Simulation summary

- PbNi2Br6 in P-31m: LDA largest spin moment on one atom 1.345 μB, shear modulus (Hill average) 7.61 GPa, Young's modulus (Hill average) 20.98 GPa, elastic constant C11 71.10 GPa, elastic constant C12 31.48 GPa, elastic constant C13 12.85 GPa
- double perovskite Sr2CrSbO6 in C2/m, up-up-down spin configuration: PBEsol+U largest spin moment on one atom 2.630 μB, energy relative to the parallel start 2.751 meV per Cr atom [experimental value: Sr2CrSbO6 (P-1): ordered moment = 2.368 μB (for Cr, 2 K, neutron powder diffraction)]
- KGdTe2 in R-3m, uniaxial strain ∥ [1-100]: +1%: HSE06 largest spin moment on one atom 6.884 μB
- Sr3CdV4O12 in P4/mmm: r2SCAN largest spin moment on one atom 0.740 μB
- Ba3NiO4 in R-3c: SOGGA11-X largest spin moment on one atom 1.573 μB
- In2VF6 in C2/m, spins alternating (001) planes: r2SCAN largest spin moment on one atom 1.110 μB
- VPtSe3Te in Cm: HSE06+D3(BJ) largest spin moment on one atom 1.374 μB
- U3O8 (uranous-uranic oxide) in Cmmm, under biaxial strain of +2.25% in the (010) plane, other dimensions fixed: r2SCAN largest spin moment on one atom 1.065 μB, energy relative to the unstrained cell 18.68 meV/atom, mean in-plane stress, positive in tension 8.725 GPa
- HfVS2Se2 in P-3m1: HSE06 largest spin moment on one atom 1.377 μB
- Sr2CuN2O8 in C2/m: AM05 largest spin moment on one atom 0.004 μB
- RbFeSe2 in C2/c: SCAN0 largest spin moment on one atom 3.690 μB [experimental value: ordered moment = 2.66 μB (for Fe, moment perpendicular to chain)]
- MoSbF6 in P3: PBEsol (remark: not the ground state) largest spin moment on one atom 2.553 μB, energy relative to the R-3 order 1.404 meV/atom